Simulation summary

When tetragonal Mo₈Co [I4/mmm] is calculated with GGA-PBEsol, the transverse elastic wave velocity in the polycrystal is 3.259 km s⁻¹ and the θD from the mean sound velocity is 441.7 K.
We ran r²SCAN+D3(BJ) on rhombohedral CIN [R3m] (at 4 GPa) and found that its calculated smallest direct gap is 4.388 eV.
We ran PET-OMat-S (machine-learned potential) on FeN [I4/mmm] and found that its volume per atom is 8.2 A^3/atom. When FeN (F-43m) is measured, the volume is 9.99 Å³/atom (diffraction).
We ran RPA@r²SCAN on tetragonal Mg₂GeSiN₄ [I-4] and found that its E_form is -0.98 eV per atom.
We ran GGA-PBEsol on rhombohedral MnTeS₂ [R-3m] and found that its density of electronic states g(E) within roughly 0.2 eV on either side of the Fermi level is 0.701 states/eV per atom, its mean Fermi velocity ⟨vF⟩ is 3.867 10⁵ m/s, its spin polarisation in the vicinity of the Fermi level is -39.68 %, its largest atomic spin magnetic moment is 2.060 μ_B, its MAE density (easy axis if positive) is -1.137 MJ/m³ and its orbital moment m_orb of the most strongly magnetic element is 0.012 μ_B.
We ran DFT-LDA on rhombohedral Li₇NbO₆ [R3] (-1% biaxial strain in the (11-20) plane) and found that its volume per atom is 8.8 A^3/atom.
We ran r2SCAN meta-GGA on In2Al4As5Bi [P3m1] and found that its polycrystalline shear modulus in the Voigt-Reuss-Hill approximation is 34.45 GPa, its Young's modulus E in the Hill approximation is 87.35 GPa, its C11 is 112.3 GPa, its C12 is 42.67 GPa and its C13 is 29.84 GPa.
We ran HSE06 hybrid DFT on LiCuAl2Se2S2 [C2] and found that its lattice parameter along the a axis is 7.822 Å, its b-axis length is 10.65 Å, its c-axis length is 5.523 Å, its mass density is 3.484 g/cm³, its mean NN distance is 2.326 Å and its lattice parameter β (conventional cell) is 134.1 deg.